Computed values

## Ge4Si5O18 [No. 5]
r2SCAN meta-GGA results
V/N: 13.0 Å³/atom

## Ra2HgSn [No. 51]
r2SCAN meta-GGA results
ρ: 7.49 g/cm³
E_compound − E_competing phases: 89 meV/atom
cohesive energy E_c: 2.22 eV/atom
electronic density of states at the Fermi level N(E_F): 0.68 per eV per atom

## Cu2SiTe2Se [No. 36]
r2SCAN meta-GGA results
elastic shear modulus: 29 GPa
Young's modulus (Y): 74 GPa

## AgZnInTe3 [No. 8]
r2SCAN+rVV10 results
ρ: 5.87 g/cm³
E_compound − E_competing phases: 14 meV/atom
cohesive energy E_c: 2.86 eV/atom

## CsGeCl3 [Cmc21]
r2SCAN+rVV10 results
net spin moment: 0.00 μB/atom

## Er7Ir2Se2 [No. 44]
r2SCAN, with independent particles results
film extinction coefficient at 365 nm: 1.84
thin-film refractive index (n) at λ = 365 nm: 2.70

## Fe2CoNi [No. 10]
r2SCAN meta-GGA results
bulk modulus: 192 GPa

## WRuSi [Pnma], (111) surface
r2SCAN meta-GGA results
surface energy σ: 2.50 J/m2

## Mg2AgB3 [No. 164]
r2SCAN meta-GGA results
formation enthalpy: -0.15 eV/atom

## 2H-molybdenum diselenide
HSE06 hybrid DFT results
computed band gap: 1.43 eV
lab value: band gap = 1.08 eV (2H, 300 K, photocurrent spectroscopy)

## Be3TeS2 [No. 36]
r2SCAN+rVV10 results
bulk modulus: 83 GPa

## In3Sn [No. 221]
r2SCAN meta-GGA results
RMS Fermi velocity v_F,rms: 14.39 10⁵ m/s
ħω_p,a: 9.93 eV
plasma frequency ω_p along b: 9.93 eV
c-axis plasma frequency: 9.93 eV

## LiMgGa10O16 [No. 20]
r2SCAN meta-GGA results
smallest principal plasma frequency: 2.57 eV
largest principal value of the plasma frequency tensor: 2.73 eV
ħω_p,a: 2.57 eV
plasma frequency ω_p along b: 2.59 eV
c-axis plasma frequency: 2.73 eV
RMS Fermi velocity v_F,rms: 8.04 10⁵ m/s

## Nd2Cd3Zn3Ge3 [No. 189]
r2SCAN meta-GGA results
remark: 4f moments left out
net spin moment: 0.00 μB/atom

## Rh8ZnGeSi2 [No. 6]
r2SCAN meta-GGA results
formation enthalpy: -0.54 eV/atom

## KNbWO6 [No. 3]
r2SCAN+U results
ρ: 5.61 g/cm³
E_compound − E_competing phases: -10 meV/atom

## beta-ditantalum nitride, spin-orbit: if heavy
the bands' velocities (r2SCAN, with PBEsol's spin-orbit correction) results
plasma frequency (r2SCAN, with any SOC correction): 3.88 eV

## Pt2ThSe4 [C2/m]
r2SCAN+rVV10 results
ρ: 9.36 g/cm³
E_compound − E_competing phases: 198 meV/atom
cohesive energy E_c: 5.09 eV/atom

## Sr3LaO4 [No. 221]
r2SCAN meta-GGA results
difference in reflectivity between polarization directions at a wavelength of 555 nm: 0 points

## ErCoSi [Pnma]
r2SCAN+DMFT at 600 K with a fixed double counting results
change in resistivity ρ on lowering the assumed scattering rate from Γ to Γ/10: 85 %

## BaNb3O6 [No. 189]
DFT (PBEsol) results
formation enthalpy: -2.75 eV/atom

## distrontium cerate (101) surface [No. 62]
r2SCAN meta-GGA results
surface energy σ: 0.69 J/m2

## CaWON2 [No. 4]
r2SCAN meta-GGA results
V/N: 12.1 Å³/atom

## Ag2CuSbS4 [No. 121]
HSE06 hybrid DFT results
V/N: 22.8 Å³/atom